Simulation summary

Compound; Space group; Functional; Volume per atom [Å3/atom]; measured
zinc blende SiSn; -; PET-MAD-S 1.6 (machine-learned potential); 27.4; -
cubic Al4PN3; P-43m, cubic; DFT-PBEsol; 12.6; -
monoclinic HfZrSe2Te2; P2/m, monoclinic; rev-vdW-DF2; 27.7; -
HfSnS4; I-4m2; PET-OMat-S (machine-learned potential); 26.1; -
B20 PtAl; P213; EAM (force field); 15.3; -
WMoSTe3; Pmc21; rev-vdW-DF2; 23.8; -
orthorhombic Si2N2O (disilicon dinitride oxide); Cmc21, orthorhombic; DFT-PBE; 12.3; volume = 11.82 Å³/atom (diffraction)
monoclinic SnGe2O6; C2, monoclinic; DFT-PBE; 15.7; -